DFT results

With HSE, we obtain for GdNbO4 (C2/c) (+2% uniaxial strain along [010]) a directional harmonic mean hole mass ⟨1/mh*⟩⁻¹ of 1.565 m_e and a maximum local spin moment of 6.939 μ_B. Calculations on PtTe (R-3m) with r2SCAN+D3(BJ) yield an average DOS within approximately ±0.2 eV of the Fermi level of 0.440 states/eV per atom and a Fermi velocity averaged over the Fermi surface of 8.420 10⁵ m/s. With r²SCAN, we obtain for HfSrTeO6 (P312, #149) (on the lattice of SrPtTeO6) a modulus of rigidity (Hill average) of 45.98 GPa, a modulus of elasticity (Hill average) of 122.0 GPa, a second-order elastic constant C11 of 244.5 GPa, a second-order elastic constant C12 of 139.2 GPa and a second-order elastic constant C13 of 70.22 GPa. With PET-OMat-S (machine-learned potential), we obtain for NiPt3Fe4 (Pmmm, #47) a modulus of rigidity (Hill average) of 86.21 GPa, a modulus of elasticity (Hill average) of 220.8 GPa, a ν_VRH of 0.281, a speed of sound (longitudinal, polycrystalline) of 4.574 km/s, a transverse elastic wave velocity in the polycrystal of 2.525 km/s and a θD from elastic constants of 353.4 K. In the lab, HgSe (F-43m) shows a volume of 28.15 Å³/atom (diffraction). With GGA-PBEsol, we obtain for zinc-blende HgSe a volume per atom of 28.7 Å³/atom. Calculations on Ga2ZnS4 (P-3m1, #164) (at 8 GPa) with HSE06+D3 yield a calculated Eg of 1.76 eV. Calculations on Na3Ba3As2Bi (P-62m) (at 3 GPa) with GGA-PBEsol yield a directional harmonic mean hole mass ⟨1/mh*⟩⁻¹ of 0.229 m_e. Calculations on PtNi6Ge4 (P3m1, #156) with r²SCAN (remark: doubtful: it includes the strain energy of another functional's geometry) yield an E_form of -0.20 eV/atom. With r²SCAN, we obtain for Al4CuAg3Te8 (P-4, #81) an E_form of -0.43 eV/atom. Calculations on MnAgS2 (R3m, #160) with PBEsol+DMFT yield a maximum long-time d-shell magnetic moment in the paramagnetic phase of 2.420 μ_B and a largest equal-time local magnetic moment of any d shell of 2.822 μ_B. With MACE-MPA-0 (machine-learned potential), we obtain for FeReGe (P6_3/mmc, #194) a modulus of rigidity (Hill average) of 42.62 GPa, a modulus of elasticity (Hill average) of 121.1 GPa, a second-order elastic constant C11 of 325.9 GPa, a second-order elastic constant C12 of 230.6 GPa, a second-order elastic constant C13 of 180.6 GPa and a second-order elastic constant C33 of 456.8 GPa. With MGGAC, we obtain for Bi2ZnS4 (P-3m1, #164) a calculated lowest direct band-gap energy E_dir of 0.834 eV. Calculations on TlSe-type InGaSe2 (I4/mcm) (+2.4% uniaxial strain along [110]) with BEEF-vdW yield a strain energy of 1.274 meV/atom and an axial stress under uniaxial loading (tensile positive) of 0.647 GPa. With DFT-LDA, we obtain for CaSnS2 (Imma) (remark: doubtful: it includes the strain energy of another functional's geometry) an energy relative to the P4/mmm ordering of 26.41 meV/atom. With PET-OMAD-S+D3(BJ) (machine-learned potential), we obtain for In4Sb2Se9 (Cm) a modulus of rigidity (Hill average) of 22.61 GPa, a modulus of elasticity (Hill average) of 58.69 GPa and a ν_VRH of 0.298. When InAgS2 (R-3m) is measured, the volume is 19.76 Å³/atom (diffraction). With r²SCAN, we obtain for InAgS2 (Pmn2_1, #31) a volume per atom of 24.9 Å³/atom. With vdW-DF2, we obtain for rock-salt ScBi (Fm-3m) an E_form of -0.63 eV/atom. With WC, we obtain for AgRh2Ge (Pm-3m, #221) an average DOS within approximately ±0.4 eV of the Fermi level of 0.574 states/eV per atom. With r²SCAN, we obtain for Zn2Cu4MnMg (P4/mmm, #123) an E_form of -0.09 eV/atom. Calculations on Bi2ZnHf6 (P-62m, #189) with r²SCAN yield an average DOS within approximately ±0.2 eV of the Fermi level of 0.413 states/eV per atom, a modulus of rigidity (Hill average) of 60.80 GPa, a modulus of elasticity (Hill average) of 155.1 GPa, a second-order elastic constant C11 of 202.8 GPa, a second-order elastic constant C12 of 86.45 GPa and a second-order elastic constant C13 of 77.83 GPa. With GGA-PBEsol, we obtain for Al3N2As (I-4m2) (+1.5% biaxial strain in the (001) plane, other dimensions held) (remark: without LO-TO splitting) a highest optical phonon frequency at Γ of 579 cm-1. With r²SCAN, we obtain for Sr2HfTiSe6 (P4mm) (at 1.5 GPa) an average DOS within approximately ±0.2 eV of the Fermi level of 0.132 states/eV per atom. With r²SCAN, we obtain for RuPt2AgRh4 (R-3m) a calculated Eg of 0.00 eV. Calculations on β-O (R-3m) with PBEsol+D3 yield a directional harmonic mean hole mass ⟨1/mh*⟩⁻¹ of 3.354 m_e and a maximum local spin moment of 1.000 μ_B. With r²SCAN, we obtain for Ga5In2P7 (R3m, #160) (+4.5% uniaxial strain along [0001], other dimensions held) a CBM effective mass of 0.09 m_e. Calculations on ordered Ta0.5Nb0.5Al3 (Amm2, #38) with r²SCAN yield an E_form of -0.43 eV/atom. Calculations on Cu3As (Pm-3n, #223) with HSE yield a calculated Eg of 0.00 eV. Calculations on Ni4Pd3Mn (Immm, #71) (on the lattice of MnPd3Cu4) with GGA-PBEsol yield a magnetization M of 0.94 μ_B/atom. With DFT-LDA, we obtain for AlNi3U2 (P6_3/mmc, #194) a magnetization M of 0.19 μ_B/atom. Calculations on ScYLa2O6 (P-6m2, #187) (-3% uniaxial strain along [0001]) with GGA-PBEsol yield a volume per atom of 19.0 Å³/atom. With GGA-PBEsol, we obtain for SnTi2Sr2O8 (C2/m, #12) (remark: doubtful) a directional harmonic mean hole mass ⟨1/mh*⟩⁻¹ of 1.733 m_e. Calculations on TlHgKCl6 (P312, #149) with GGA-PBEsol yield an E_form of -0.99 eV/atom.